DFT results

RbNiBr3 (space group P63/mmc), (10-10) surface, 12.5 Å film; HISS (remark: not the ground state); highest spin moment of any atom 1.690 μB
Ge2Bi3SbTe8 (space group P1), neutral Ge-on-Te antisite (site 8 of 8), 28-atom cell, from the pure elements; rev-vdW-DF2 (remark: doubtful: it includes the strain energy of another functional's geometry); energy of formation 1.8 eV
monoclinic InGa2Al2P5 (0 1 0) (space group Cm, monoclinic), slab thickness = 5.9 Å; HISS; calculated band gap 1.5 eV
tetragonal AuAg3 (space group I4/mmm, tetragonal); PBEsol (remark: doubtful); density of electronic states g(E) within roughly 0.4 eV on either side of the Fermi level 0.267 states/eV per atom
rhombohedral Sc4Pt2NiZn (space group R-3m, rhombohedral), substitutional tantalum on the scandium site (Ta_Sc) (14-fold site), 1-in-16 replacement; HISS; density of electronic states g(E) within roughly 0.4 eV on either side of the Fermi level 0.453 states/eV per atom
La2ZnCrO6 (space group R-3), (11-20) surface, 8.3 Å film; HSE06; net magnetic moment μ 0.2 μB/atom
SrAl4O7 (space group C2/c), V substituting for Sr, 1 in 4; r2SCAN+rVV10; M_tot per cell 3 μB; highest spin moment of any atom 2.519 μB
α-silver gallium oxide (space group R-3m, rhombohedral), substitutional vanadium on the silver site, 1-in-7 replacement; HSE06 (remark: doubtful); calculated largest spacing between adjacent energy levels near the Fermi level 0.562 eV [experimental value: undoped AgGaO2 (3-layer polytype, R-3m): band gap 2.5 eV (powder, diffuse reflectance)]